First-principles data

SrMg2P2(20-21) surface (P-3m1, No. 164) by r2SCAN => surface energy γ 0.82 J/m^2
LaBi2O4Cl (P4/mmm, No. 123), temperature: 300 by Boltzmann equation in the hybrid HSE06 => average lattice thermal conductivity at room temperature from the Boltzmann transport equation (HSE06) 3.64 W/(m K), κL along the lowest-κ direction at room temperature (HSE06, BTE) 0.71 W/(m K), lattice thermal conductivity anisotropy ratio κ_max/κ_min at room temperature (BTE, HSE06) 7.17, avg. phonon linewidth/frequency (300 K, BTE, HSE06) 4.50 %, wave-like tunneling fraction of κL at room temperature from the Boltzmann transport equation with HSE06 6.85 %
Cu2ZnSnS4 (I-4), temperature: 300, bands: hse06, carriers: electrons, doping: 19 by r²SCAN's bands fitted to HSE06's (with spin-orbit coupling) => band gap used in the calculation (HSE06 with spin-orbit coupling) 1.31 eV
HgBi2 (P-3m1, No. 164) by r²SCAN+rVV10 => net magnetic moment μ 0.00 Bohr magnetons per atom
CaCu2O2 (P41212, No. 92) by HSE06 => calculated band gap 3.09 eV
SnPN3 (P21, No. 4), temperature: 300 by Boltzmann equation in PET-MAD, on a structure that the potential relaxed and DFT didn't => isotropic average of the lattice thermal conductivity κl at room temperature from MLP-based BTE calculations 11.01 W/(m K), κph at room temperature along the most thermally conductive direction, from the BTE using a machine learning potential (MLP) 14.00 W/(m K), smallest principal value of the MLIP-based BTE lattice thermal conductivity tensor at room temperature 8.82 W/(m K), lattice thermal conductivity anisotropy ratio κ_max/κ_min at room temperature (BTE, machine-learned potential) 1.59, isotopically pure mean κL at room temperature (MLIP, BTE) 11.18 W/(m K), average phonon linewidth as a percentage of frequency at room temperature from a BTE calculation with a machine learning potential (MLP) 1.36 %
Lu2NS (P63/mmc, No. 194) by anisotropic Eliashberg theory in r²SCAN => anisotropic Eliashberg Tc (r2SCAN) 2.9 K
Nb2VC3(101) surface (C2/m, No. 12) by r2SCAN => work function φ 3.80 eV
YCrO3 (Pnma, No. 62) by Boltzmann equation in r²SCAN => off-diagonal share of the lattice thermal conductivity at room temperature from r2SCAN Boltzmann transport 3.93 %, mean relative phonon linewidth at room temperature (r2SCAN) 1.4 %
Ag2ZnSiS4 (Pc), temperature: 300 by Boltzmann equation in PET-MAD, on a structure that the potential relaxed and DFT didn't => isotropic average of the lattice thermal conductivity κl at room temperature from MLP-based BTE calculations 0.40 W/(m K), κph at room temperature along the most thermally conductive direction, from the BTE using a machine learning potential (MLP) 0.45 W/(m K), smallest principal value of the MLIP-based BTE lattice thermal conductivity tensor at room temperature 0.34 W/(m K), lattice thermal conductivity anisotropy ratio κ_max/κ_min at room temperature (BTE, machine-learned potential) 1.34, isotopically pure mean κL at room temperature (MLIP, BTE) 0.41 W/(m K), average phonon linewidth as a percentage of frequency at room temperature from a BTE calculation with a machine learning potential (MLP) 6.68 %
C14 MoBe2 (P63/mmc), (11-22) surface by r²SCAN+rVV10 => surface energy γ 3.55 J/m^2
Ca3PbSe4 (Pmmm, No. 47) by AMSET without the carriers' screening of phonons (r²SCAN's bands fitted to HSE06's, with spin-orbit coupling) => Fröhlich scattering fraction for electrons in the impurity-free crystal at 600 K 96 %, n-type power factor anisotropy at 600 K (AMSET, best-axis peak over worst-axis value at the same doping) 64.8, n-type PF_max at 600 K (AMSET, best axis) 56.5 μW/(cm K²), electrical conductivity at an electron concentration of 10¹⁹ cm⁻³ and 600 K (AMSET) 32 S/cm, μn from AMSET at 600 K and 10¹⁹ electrons/cm³ 20 cm²/Vs
CsCl3 (Pnma, No. 62) by a calculation of effective masses (r²SCAN on HSE06's structure, without spin-orbit coupling) => conduction-band density of states effective mass 20.89 m_e, valence-band DOS effective mass 12.92 m_e, direction-averaged hole mass 5.56 m_e, minimum interband spacing to the next-higher band over near-edge electron states 0.00 eV, electron effective mass in the lightest direction 24.63 m_e, absolute CBM offset between spin channels 0.00 eV
KLa2NbO6 (C2/m, No. 12) by r2SCAN => G-modulus 47 GPa, modulus of elasticity 122 GPa
filled skutterudite NaFe4Sb12 by r²SCAN+DMFT at 600 K with no U on the anions and a fixed double counting => T_vis of a 10 nm metal film from DMFT 13 %, paramagnetic gap from the DMFT optics calculation 0.0 eV, ratio of DMFT to DFT optical spectral weight up to 0.5 eV 72 %, DMFT absorption coefficient at 5000 nm 17.7 per μm, DMFT reflectance at 5000 nm 76 %, solar-weighted absorptance of a smooth, flat surface from dynamical mean-field theory 45.3 %; vs experiment: band gap = 0 eV (a metal, no gap)
ordered TbSe0.5S0.5(01-15) surface (R3m, No. 160) by r2SCAN => surface energy γ 0.88 J/m^2